Crystal & Symmetry & System & Theory & Remark & Volume per atom [A^3/atom] & experimental value \\
\hline
NiAl5 & C2/m & - & HSE06 & - & 14.7 & - \\
B2 CoGa & - & - & LAK & - & 12.0 & volume 11.92 Å³/atom (diffraction) \\
GaAl$_5$P$_5$As & Cm, no. 8 & at 1 GPa & PET-OMat-S (machine-learned potential) & - & 21.0 & - \\
KNbO$_3$ & Amm2, no. 38 & -1.6% isotropic strain within the (010) plane & PBEsol & - & 12.6 & unstrained KNbO3 (Amm2): volume 12.94 Å³/atom (diffraction) \\
ScN & R3m, no. 160 & - & PBEsol & - & 14.1 & ScN (Fm-3m): volume 10.94 Å³/atom (diffraction) \\
TaMoAs$_2$ & Imm2, no. 44 & -1% isotropic strain within the (100) plane & SCAN+rVV10 & - & 16.2 & - \\
Cs$_2$NaZnF$_6$ & Fm$\bar{3}$m, no. 225 & at 4 GPa & SevenNet-l3i5 (machine-learned potential) & - & 15.9 & - \\
CaHg2 & C2/m & - & HSE06 & doubtful & 25.7 & - \\
MgPtNiAl & F$\bar{4}$3m, no. 216 & - & EAM (force field) & - & 16.2 & - \\
MoIrZn & P4mm & - & HISS+SOC & - & 14.2 & - \\
PbBrI & R$\bar{3}$m, no. 166 & at 3 GPa & SevenNet-0+D3(BJ) (machine-learned potential) & - & 33.7 & - \\
HfZrCN & P4/mmm & - & PBEsol & - & 12.0 & - \\
SnPbSi$_2$CGe$_3$ & Cm, no. 8 & - & SCAN+rVV10 & - & 21.7 & - \\
HfZr$_3$Se$_6$Te$_2$ & P3m1, no. 156 & -0.75% isotropic strain within the (0001) plane & rVV10 & - & 27.0 & - \\
GaAlN$_2$ & R$\bar{3}$m, no. 166 & at 9 GPa & r²SCAN & - & 8.5 & - \\
Fe & Fm$\bar{3}$m, no. 225 & at 7.5 GPa & r²SCAN & doubtful & 9.7 & Fe (Fm-3m) at ambient pressure: volume 11.58 Å³/atom (diffraction) \\
Hf2Nb2Al3 & P6/mmm & - & mBEEF & - & 17.5 & - \\
Sr$_2$IrNi & R3m, no. 160 & - & HSE06+D3(BJ) & - & 28.2 & - \\
NbAl3 & P4/mmm & - & r²SCAN & - & 16.5 & - \\
Cd$_2$HgZnSe$_4$ & Pmm2, no. 25 & - & HSE06 & - & 27.5 & - \\
Ca$_2$CuO$_2$F$_2$ & I4/mmm, no. 139 & - & SevenNet-l3i5 (machine-learned potential) & - & 13.2 & - \\
ScCuSi & P63/mmc & -1.6% biaxial strain in the (0001) plane & r²SCAN-L & - & 15.8 & - \\
Ta2NbRu6Pt3 & C2/m & - & r²SCAN & - & 14.8 & - \\
Ti$_2$MnRu & Fm$\bar{3}$m, no. 225 & - & rMS-RPBEl & - & 13.9 & - \\
SrNiSn$_2$Si & I4mm, no. 107 & - & PBEsol & - & 21.4 & - \\
CaSc$_2$ZrO$_6$ & R$\bar{3}$, no. 148 & - & r²SCAN & - & 13.4 & - \\
Sn$_3$Ge$_3$S$_2$Se$_2$Te$_2$ & Cm, no. 8 & - & MACE-MPA-0 (machine-learned potential) & - & 27.1 & - \\
RuSn$_2$ & I4/mcm, no. 140 & - & optB88-vdW & - & 20.9 & volume 19.37 Å³/atom (diffraction) \\
LaAgZn$_2$Al & Imm2, no. 44 & - & PBEsol & - & 19.9 & - \\
In$_2$Ga$_2$SeS$_2$Te & Cm, no. 8 & - & HSE06+D3(BJ) & - & 25.7 & - \\
Sr$_2$CaMgZn$_2$N$_4$ & Amm2, no. 38 & - & PET-OMAD-S (machine-learned potential) & - & 16.6 & - \\
BaTa$_2$O$_6$ & P$\bar{3}$1m, no. 162 & - & TPSS & - & 16.0 & - \\